- delafossite CuScO2 in R-3m, no. 166: rigid-ion Morse (force field) V/N 13 Å3/atom [experiment: volume 12.75 Å³/atom (diffraction)]
- AlGaB2N4 in Pm, no. 6: DFT-PBEsol static relative permittivity 10
- AcAgPH in P4/nmm, no. 129: DFT-r2SCAN unit-cell parameter a 4.202 Å, cell length c 8.656 Å, mass density 7.973 g/cm^3, average nearest-neighbour interatomic distance 2.650 Å, minimum first-shell coordination distance d_min of H 2.592 Å, longest H–X distance (X = first-shell neighbor) 2.592 Å
- NiPt in R-3m, no. 166, biaxially strained by -0.5% in the (11-20) plane: DFT-r2SCAN density of electronic states g(E) within roughly 0.2 eV on either side of the Fermi level 0.625 states/eV per atom, average Fermi velocity 5.416 10⁵ m/s, spin polarization around the Fermi energy -43.78 %, maximum site-projected spin moment 0.979 Bohr magnetons, elastic strain energy 0.849 meV/atom, mean in-plane stress σ∥ (positive = tensile) -2.026 GPa [experiment: unstrained Ni0.5Pt0.5 (alloy, Fm-3m): ordered moment 0.28 μB (for Ni, magnetic diffuse neutron scattering)]
- Si2SnGe in Cc, +2% uniaxial strain along [001]: DFT-PBEsol (remark: without LO-TO splitting) ω_max(Γ) 466 cm-1
- Bi3GaAl2Rb3H3 in R3, no. 146: DFT-HSE06 calculated direct gap Eg,dir 0.880 eV
- NbTa3Rb4O12 in Im-3m, no. 229: DFT-r2SCAN V/N 13 Å3/atom
- Hg2Cd2SeTe3 in P3m1, no. 156: r2SCAN+rVV10 E_f -0.3 eV/atom
- HgAg2Cl2Br2 in C2, no. 5, sheared by +1.12% between the [001] and [010] axes: DFT-r2SCAN (remark: without LO-TO splitting) ω_max(Γ) 217 cm-1
- FrAu2CuTe2 in C2/m: DFT-PBEsol (remark: doubtful: two programs disagree under PBEsol) average electronic part of the relative permittivity 9.444, mean long-wavelength refractive index 3.073
- Pb3CrSeTe3 in R3m, no. 160: r2SCAN+rVV10 V/N 30 Å3/atom
- FeB in P-6m2: DFT-PBEsol density of electronic states g(E) within roughly 0.2 eV on either side of the Fermi level 0.440 states/eV per atom, average Fermi velocity 3.624 10⁵ m/s
- MgHg3Te4 in P-43m: PET-MAD-S 1.6+D3(BJ) (machine-learned potential) (remark: without LO-TO splitting) ω_max(Γ) 249 cm-1
- AlHf2C in R-3m, no. 166: AM05 density of electronic states g(E) within roughly 0.2 eV on either side of the Fermi level 0.285 states/eV per atom, average Fermi velocity 5.511 10⁵ m/s
- CrTi2 in Cmcm, no. 63: HSE12 density of electronic states g(E) within roughly 0.2 eV on either side of the Fermi level 0.742 states/eV per atom
- DyKTe2 in R-3m, no. 166: BEEF-vdW (remark: doubtful: it includes the strain energy of another functional's geometry) E_f -1.3 eV/atom
- SnSi4Ge5 in Imm2: DFT-r2SCAN V/N 23 Å3/atom
- GaZn2PN4 in I-4, no. 82: DFT (LDA) V/N 10 Å3/atom
- ZnAuNiSr in R3m, no. 160: DFT-PBEsol E_f -0.3 eV/atom
- CdSrBaAs2 in Cmc21, no. 36: DFT-PBEsol incompressibility 42 GPa
- YSeO in Cmce, no. 64, same cell size and shape as YSO: DFT-r2SCAN average nearest-neighbour interatomic distance 2.260 Å, average distance from the Se site to its first coordination shell 2.341 Å
- Ga4NP2As in I-42m, no. 121, sheared by +3.6% between the [110] and [001] axes: DD-r2SCANH calculated band gap 1.5 eV
- ordered Zr2Sn0.75Ge0.25 in P422, no. 89: DFT-r2SCAN lowest optical phonon frequency at Γ (imaginary shown as negative) 83.75 cm-1
- Ca2CoPtN in P4/mmm: DFT-PBEsol density of electronic states g(E) within roughly 0.2 eV on either side of the Fermi level 0.481 states/eV per atom, Voigt–Reuss–Hill shear modulus 45.83 GPa, Hill Young's modulus EH 119.0 GPa, elastic stiffness c11 153.8 GPa, elastic stiffness c12 32.51 GPa, elastic stiffness c13 57.66 GPa
- Nb3Mn in Cmmm: DFT-HSE06 (remark: without LO-TO splitting) ω_max(Γ) 258 cm-1
- HfS3 in P21/m, no. 11, +3% strain applied along the [010] axis: HSE06+D3 V/N 21 Å3/atom
- Ag2ZnSiS4 in Pc, +3% biaxial strain in the (010) plane: DFT-r2SCAN unit-cell parameter a 6.620 Å, unit cell dimension b 6.333 Å, cell length c 10.47 Å, mass density 4.248 g/cm^3, average nearest-neighbour interatomic distance 2.269 Å, minimum first-shell coordination distance d_min of Ag 2.532 Å [experiment: unstrained Ag2ZnSiS4 (monoclinic, Pc): density 4.366 g/cm³ (calculated from X-ray cell)]
- In2LiNaSe4 in I-4, no. 82, same cell size and shape as NaLiGa2Se4: DD-RSH-CAM calculated band gap 3.3 eV
- TlCaO6Br in P312, no. 149, same cell size and shape as CaTlO6I: DFT-PBEsol calculated band gap 0.6 eV
- InB3PSb3 in Pmm2, no. 25: DFT-PBEsol E_f 0.3 eV/atom
- PbSe2 in Pa-3, no. 205, biaxially strained by -1.2% in the (111) plane: DFT (LDA) (remark: without LO-TO splitting) ω_max(Γ) 261 cm-1
- hexagonal FeGe in P6/mmm, no. 191: MACE-MPA-0 (machine-learned potential) V/N 14 Å3/atom [experiment: FeGe (P213): volume 12.89 Å³/atom (diffraction)]